Within PET-MAD-S 1.6 (machine-learned potential), RaLi4Sb2 [R-3m] is found to have a V/N of 25.9 Å^3/atom.
La2CuSiAl6 [P4mm] was studied in WC (remark: doubtful), where its density of states within about 0.2 eV of the Fermi energy equals 0.504 states/eV per atom.
BiScNa2S4 [P2/m] was studied in MACE-MPA-0 (machine-learned potential), where its ΔEf equals -1.24 eV per atom.
Within r²SCAN, SnCdK2S4 [I-42m] (+1.5% biaxial strain in the (110) plane) is found to have a V/N of 26.2 Å^3/atom.
Zn2SrF6 [P-31m] (+1% uniaxial strain along [1-100]) was studied in GGA-PBEsol, where its V/N equals 14.1 Å^3/atom.
Within PET-OMat-S (machine-learned potential), MgScIrPb [F-43m] is found to have a V/N of 19.0 Å^3/atom.
PdSrSb [P-6m2] was studied in MACE-MPA-0 (machine-learned potential), where its Hill-averaged shear modulus GH equals 23.85 GPa, its Young's modulus (Voigt–Reuss–Hill average) equals 61.52 GPa, its single-crystal elastic constant C11 equals 114.3 GPa, its single-crystal elastic constant C12 equals 65.54 GPa, its single-crystal elastic constant C13 equals 30.85 GPa and its single-crystal elastic constant C33 equals 40.65 GPa.
Within r²SCAN, Ba2LaZrO6 [C2/m] (at 8 GPa) is found to have a V/N of 15.8 Å^3/atom.
Li4AgNBr2 [R-3m] (on the lattice of NaLi4NBr2) was studied in r²SCAN (remark: without LO-TO splitting), where its highest optical phonon frequency at Γ equals 664 cm-1.
La2OS2 [Ibam] was studied in HSE, where its ΔEf equals -2.86 eV per atom.
ZnRuBa2O6 [Fm-3m] (+1% uniaxial strain along [111]) was studied in HSE (remark: not the ground state), where its spin polarization near the Fermi level equals 100 %.
Within r²SCAN, CoCr2 [Fd-3m] is found to have a density of states within about 0.2 eV of the Fermi energy of 0.934 states/eV per atom.
Within PBEsol+SOC, NiMn2CoFe2 [P4mm] (on the lattice of Fe2CoPt2Ni) is found to have a density of states within about 0.2 eV of the Fermi energy of 1.491 states/eV per atom, a maximum spin magnetic moment on a single atom of 3.268 μB and a maximum absolute site-resolved orbital moment m_orb of 0.131 μB.
Within rev-vdW-DF2, 3R-molybdenum(IV) telluride [R3m] (+3% biaxial strain in the (0001) plane) is found to have a strain energy of 19.33 meV atom⁻¹ and a mean in-plane normal stress in the tension-positive convention of 3.921 GPa.
PdRb2Cl3Br [Amm2] was studied in PET-MAD-S 1.6+D3(BJ) (machine-learned potential), where its V/N equals 32.3 Å^3/atom.
LuYLaF3Br6 [Cm] was studied in HSE06+D3(BJ), where its electron band mass equals 0.70 m_0.
PbAg2SeTe2 [Cmc2_1] was studied in PET-OMat-S (machine-learned potential), where its compression modulus equals 36 GPa.
Within rVV10, Zr3S3Se2Te [P3m1] (-0.8% biaxial strain in the (0001) plane) is found to have a density of states within about 0.2 eV of the Fermi energy of 0.222 states/eV per atom, a strain energy of 1.064 meV atom⁻¹ and a mean in-plane normal stress in the tension-positive convention of -0.966 GPa.
Within HSE, Cr2PtAu5 [I4/mmm] is found to have a ΔEf of -0.16 eV per atom.
Within r²SCAN, Ba6Te2S3Se [C2] is found to have a ΔEf of -2.29 eV per atom.
Within HSE, TlAgGeF6 [P312] (-4.5% biaxial strain in the (0001) plane, other dimensions held) is found to have a calculated lowest direct bandgap of 4.996 eV.
Within HISS, AgInSn2 [P4/mmm] (+2.25% shear strain between [100] and [001]) is found to have a density of states within about 0.2 eV of the Fermi energy of 0.329 states/eV per atom, an average vF of 10.78 10⁵ m/s, a strain energy of 0.355 meV atom⁻¹ and a τ of 0.259 GPa.
In the lab, MgTe (F-43m) shows a band gap of 3.5 eV (quoted in the Experimental column of Table 1). MgTe [F-43m] was studied in r2SCAN50, where its calculated E_gap equals 5.53 eV.
AlGaCu2Se4 [I-4] (+5.4% shear strain between [110] and [001]) was studied in r²SCAN, where its strain energy equals 8.624 meV atom⁻¹ and its τ equals 2.351 GPa.